orthorhombic VOTe (space group Cmmm, orthorhombic); PBE; density: 6.420 g/cm³; average distance from each atom to its closest neighbor: 2.207 Å; lattice parameter a: 6.418 Å; b-axis lattice constant: 10.07 Å; lattice parameter c: 3.115 Å; average first-shell bond length around the V site: 1.987 Å
rhombohedral LaGdH6 (space group R-3m, rhombohedral); PET-OMat-S (machine-learned potential); bulk elastic modulus: 76 GPa
zinc-blende AlN; MEAM (force field); G_Hill: 66.92 GPa; Young's modulus E in the Hill approximation: 183.6 GPa; elastic stiffness coefficient c11: 288.8 GPa; elastic stiffness coefficient c12: 213.3 GPa; elastic stiffness coefficient c44: 98.17 GPa; Poisson's ratio (Voigt–Reuss–Hill average): 0.372; vs expt.: AlN (P63mc): shear modulus = 130 GPa (polycrystal, ultrasonic), Poisson's ratio = 0.245 (ceramic, hot pressed, nearly 100% dense); AlN (hexagonal, P63mc): Young's modulus = 350 GPa (ceramic)
cubic LiTiRh2 (space group Fm-3m, cubic); PBEsol; density: 8.262 g/cm³; average distance from each atom to its closest neighbor: 2.572 Å; lattice parameter a: 5.939 Å; average distance from the Rh site to its 8 nearest neighbors: 2.572 Å